Calculated properties

1. RuRh4Al5 (P4/mmm): LDA (VWN) DOS within ~0.2 eV of E_F 0.234 states/eV per atom
2. LiNO3 (R-3c): HSE06 calculated E_g 5.24 eV
3. ZnCdSn2P2As2 (C2), +3% uniaxial strain along [001], other dimensions held: HSE06 calculated smallest valence-to-conduction band gap at the same k-point 0.712 eV, elastic strain energy 6.342 meV per atom, σ_uniaxial (tensile > 0) 2.629 GPa
4. LiTaO3 (Pm-3m): HSE06 volume per atom 12.1 A^3/atom [lab value: LiTaO3 (R3c): volume 10.57 Å³/atom (293 K, diffraction)]
5. Sr4SbTe2Cl (I4/mmm), +2.4% biaxial strain in the (100) plane: TM volume per atom 36.9 A^3/atom
6. rock-salt GaN: PET-OMat-S+D3(BJ) (machine-learned potential) (remark: without LO-TO splitting) highest phonon wavenumber at q = 0 (without LO–TO splitting) 238 cm⁻¹ [lab value: GaN (F-43m): highest zone-centre phonon 552 cm⁻¹]
7. Ti2Co (I4/mmm): HSE06 volume per atom 14.8 A^3/atom [lab value: Ti2Co (Fd-3m): volume 12.70 Å³/atom (diffraction)]
8. PbCd3Se3Te (Pmm2), -1.5% biaxial strain in the (010) plane: MACE-MPA-0+D3(BJ) (machine-learned potential) elastic strain energy 1.534 meV per atom, average in-plane stress (tensile positive) -0.480 GPa
9. ZrGe (F-43m): SCAN volume per atom 28.5 A^3/atom
10. YMoPb (P4/nmm), on the lattice of YMoGe: SevenNet-l3i5 (machine-learned potential) lowest Γ-point phonon frequency excluding acoustic modes (imaginary reported as negative) 44.76 cm⁻¹
11. chalcopyrite ZnSiP2, at 10 GPa: MACE-MPA-0 (machine-learned potential) volume per atom 17.9 A^3/atom
12. NaMgCuSe2 (P2/c): PBEsol ⟨ε_∞⟩ 5.622, mean long-wavelength refractive index 2.371
13. CsKNaLuF6 (I-4): HISS+SOC calculated E_g 9.47 eV
14. CsRbLa2O4 (P-6m2), -1.5% biaxial strain in the (0001) plane: SevenNet-0 (machine-learned potential) elastic strain energy 5.149 meV per atom, average in-plane stress (tensile positive) -2.692 GPa
15. Y2C electride (R-3m), +0.8% biaxial strain in the (0001) plane: PET-OMAD-S (machine-learned potential) (remark: without LO-TO splitting) highest phonon wavenumber at q = 0 (without LO–TO splitting) 400 cm⁻¹
16. Sc3ZnGa2 (P4/mmm): GAM ΔH_f -0.52 eV/atom
17. Zr2VMn (R-3m), on the lattice of Zr2VW: SevenNet-l3i5 (machine-learned potential) largest normal-mode wavenumber at the simulation cell's Brillouin-zone center 164.9 cm⁻¹
18. BaIn2Te3Se (C2): r2SCAN+SOC volume per atom 37.0 A^3/atom
19. ScZr4 (I4/m): PET-OMat-S (machine-learned potential) volume per atom 23.2 A^3/atom
20. In4NP2As (R3m): HSE06 DOS within ~0.2 eV of E_F 0.042 states/eV per atom, G_Hill 31.51 GPa, E_Hill 82.70 GPa, C11 115.4 GPa, C12 52.11 GPa, C13 44.88 GPa
21. Ag2P2O7 (C2/m), +1.12% shear strain between [001] and [010]: PBEsol (remark: without LO-TO splitting) highest phonon wavenumber at q = 0 (without LO–TO splitting) 1087 cm⁻¹
22. Li2CdGeSe2Te2 (Fmm2), +1% biaxial strain in the (010) plane: r2SCAN lowest Γ-point phonon frequency excluding acoustic modes (imaginary reported as negative) 43.46 cm⁻¹
23. wurtzite BeS (P63mc), at 4.5 GPa: r2SCAN lowest Γ-point phonon frequency excluding acoustic modes (imaginary reported as negative) 163.8 cm⁻¹, Tr(κ_L)/3 at 300 K 165.5 W m-1 K-1, basal-plane (⊥ c) lattice thermal conductivity at T = 300 K 168.2 W m-1 K-1, c-axis phonon thermal conductivity κ_ph at T = 300 K 160.0 W m-1 K-1, isotropic average of the lattice thermal conductivity tensor at 300 K in the absence of isotopic disorder 179.4 W m-1 K-1
24. ZnAl2SnP4 (I-42m): r2SCAN+SOC volume per atom 21.5 A^3/atom
25. γ-InSe (R3m), -2.4% uniaxial strain along [11-20], other dimensions held: rev-vdW-DF2 elastic strain energy 3.776 meV per atom, σ_uniaxial (tensile > 0) -1.599 GPa
26. LiZn2GaS4 (I-42m): PBEsol effective mass of electrons 0.22 m_e
27. CaAu2In (Fm-3m): r2SCAN-L DOS within ~0.2 eV of E_F 0.384 states/eV per atom, mean Fermi speed 9.353 10⁵ m/s
28. NaAcSbH (P-6m2), +1% uniaxial strain along [0001]: HSE06 a 4.838 angstrom, unit cell dimension c 4.674 angstrom, crystal density 6.534 g cm⁻³, ⟨d_NN⟩ 2.565 angstrom, shortest bond length from Sb to its first coordination sphere 2.793 angstrom, longest Sb bond length in the first coordination shell 2.793 angstrom
29. K2AuCoO4 (Pm): mBEEF largest atomic spin magnetic moment 1.617 μ_B
30. MnTe2 (P-3m1), on the lattice of VTe2: BEEF-vdW (remark: doubtful: it relaxed to a cell whose proportions differ from the given one's by over 8%) DOS within ~0.2 eV of E_F 0.597 states/eV per atom, mean Fermi speed 4.252 10⁵ m/s, degree of spin polarisation around E_F 11.71 %, largest atomic spin magnetic moment 3.107 μ_B [lab value: unstrained MnTe2 (pyrite, Pa-3): ordered moment 5 μB (for Mn)]
31. Cs2SeI4 (I4/mmm): HSE06 calculated smallest valence-to-conduction band gap at the same k-point 2.625 eV
32. chalcopyrite AgGaS2 (I-42d): r2SCAN+D4 calculated E_g 1.61 eV [lab value: band gap 2.62 eV (298 K)]